Calculated properties

SnGeSi$_2$N$_4$ (I-4) by PET-OMat-S (machine-learned potential) -> mean atomic volume 13.0 A^3/atom
MgCdZn$_2$Se$_4$ (P3m1) by DFT-LDA -> mean atomic volume 24.4 A^3/atom
Cu3Au-type HfRh$_3$ by rev-vdW-DF2 -> mean atomic volume 15.2 A^3/atom; vs expt.: volume 14.96 Å³/atom (diffraction)
MoC (P6$_3$/mmc) by DFT (PBEsol) -> mean atomic volume 10.0 A^3/atom
Ga4Al4As7Sb (Pm), -3% uniaxial strain along [001] by GFN1-xTB (tight binding) -> mean atomic volume 23.1 A^3/atom
MgZn$_3$O$_4$ (Amm2), uniaxial [100] strain of -1% by rigid-ion Morse (force field) -> mean atomic volume 12.3 A^3/atom
Zn$_4$SeTe$_3$ (P3m1) by SCAN (remark: doubtful: the cell isn't fully relaxed) -> mean atomic volume 26.7 A^3/atom
Cd$_5$ZnS$_5$Se (P2), uniaxial [001] strain of +3% by Stillinger-Weber (force field) -> mean atomic volume 24.8 A^3/atom